First-principles data

Formula & Symmetry & Case & Method & Remark & Result & expt. \\
\hline
FeCu2Au & R-3m & on the lattice of FePd2Au & PBEsol & - & mean NN distance 2.646 Å; Cu-site bond length averaged over the 12 nearest neighbours 2.742 Å & - \\
Ag2NiGeSe4 & I-4 & spins alternating (110) planes & PBEsol & - & DOS within ~0.4 eV of EF 0.623 states/eV per atom; spin polarisation in the vicinity of the Fermi level -5.03 %; maximum site-projected spin moment 0.198 μ_B; energy with respect to the ferromagnetically initialized state -3.80 meV per Ni atom & - \\
Al4V5 & I4/mmm, No. 139 & +1% equibiaxial strain in (110) & r2SCAN & - & unit-cell parameter a 8.680 Å; unit-cell edge length c 3.410 Å; ρ_calc 4.689 g/cm3; mean NN distance 2.599 Å; min. V–1NN distance 2.571 Å; distance from V to its farthest first-shell neighbor 2.975 Å & - \\
V5Zr4 & I4/mmm, No. 139 & - & PET-OMat-S (machine-learned potential) & - & bulk modulus B 106 GPa & - \\
BiCa2O6Pb & R3, No. 146 & -0.5% equibiaxial strain in (10-10) & PBEsol & - & average volume per atom 14 A^3/atom & - \\
Xe & Fm-3m & - & HSE06+D3 & - & calculated lowest direct band-gap energy E_dir 7.383 eV; median optical transition energy 11.57 eV & Xe (solid, Fm-3m): band gap 9.33 eV \\
Cd4SSe3TeZn & C2, No. 5 & ordered, space group C2, 50% unlike pairs & HSE06 & - & calculated band gap Eg 1.4 eV & - \\
Fe3Ti2W & P4/mmm, No. 123 & - & vdW-DF-cx & doubtful: it includes the strain energy of another functional's geometry & formation energy from the elements -0.2 eV per atom & - \\
Al2CuMo & P4/mmm, No. 123 & +2.4% equibiaxial strain in (100) & r2SCAN & - & DOS within ~0.2 eV of EF 0.604 states/eV per atom; average band velocity magnitude at EF 3.640 10⁵ m/s; strain energy Es 7.489 meV atom⁻¹; average in-plane stress (σxx + σyy)/2 (tensile > 0) 3.626 GPa & - \\
Al4Au3GeLa2 & P-4m2, No. 115 & -3% [100] uniaxial strain & HSE12+SOC & - & calculated band gap Eg 0.0 eV & - \\
BeP2 & P21/c, No. 14 & under 10 GPa pressure & HSE06 & - & unit-cell parameter a 7.914 Å; lattice parameter b 6.650 Å; unit-cell edge length c 6.828 Å; ρ_calc 2.686 g/cm3; mean NN distance 2.064 Å; min. Be–1NN distance 2.055 Å & BeP2 (phase not stated) at ambient pressure: density 2.49 g/cm³ \\
PoAsBr & P3m1 & - & PET-MAD-S 1.6+D3(BJ) (machine-learned potential) & - & average volume per atom 29 A^3/atom & - \\
SrSi2-type BaSi2 & - & +2.4% equibiaxial strain in (001) & r2SCAN & - & average volume per atom 26 A^3/atom & unstrained BaSi2 (P-3m1): volume 25.20 Å³/atom (diffraction) \\
AlMgSbTe4 & I-4, No. 82 & - & r2SCAN & - & ρ_calc 4.572 g/cm3; mean NN distance 2.719 Å; unit-cell parameter a 6.246 Å; unit-cell edge length c 12.72 Å; Sb-site bond length averaged over the 4 nearest neighbours 2.998 Å & - \\
Pt3Cu4 & R3m & - & r2SCAN & - & average volume per atom 13 A^3/atom & - \\
Al4S2Se3 & C2/m, No. 12 & - & r2SCAN & - & formation energy from the elements -0.8 eV per atom & - \\
As2CrNi3 & Ibam, No. 72 & - & r2SCAN & - & net magnetic moment μ 0.4 Bohr magnetons per atom & - \\
In2Ga2Te3Se3 & Cm & - & r2SCAN+D3(BJ) & - & formation energy from the elements -0.5 eV per atom & - \\
beta-ClCs & - & - & HSE06@PBE & - & calculated lowest direct band-gap energy E_dir 6.352 eV & ClCs (ClCs type, Pm-3m): band gap 8.3 eV (mostly low-temperature values) \\
Al2S3Te2 & C2/m, No. 12 & - & MACE-MPA-0+D3(BJ) (machine-learned potential) & - & arithmetic mean of the Voigt and Reuss shear moduli 7.04 GPa; modulus of elasticity (Hill average) 17.97 GPa; Poisson's ratio from the Hill-averaged bulk and shear moduli 0.277 & - \\
CuGa4InSe8 & P-42m, No. 111 & - & r2SCAN & - & average volume per atom 25 A^3/atom & - \\
Sc4Se3Si & Cmmm, No. 65 & - & r2SCAN & - & formation energy from the elements -1.6 eV per atom & - \\
AsO6PtTl & P312, No. 149 & - & PBEsol & - & average volume per atom 12 A^3/atom & - \\
Sb3Sc4Se & Cmmm, No. 65 & +0.5% equibiaxial strain in (001) & r2SCAN & - & distance from Se to its farthest first-shell neighbor 2.870 Å; out-of-plane strain ε⊥ for the (001) orientation -0.339 % & - \\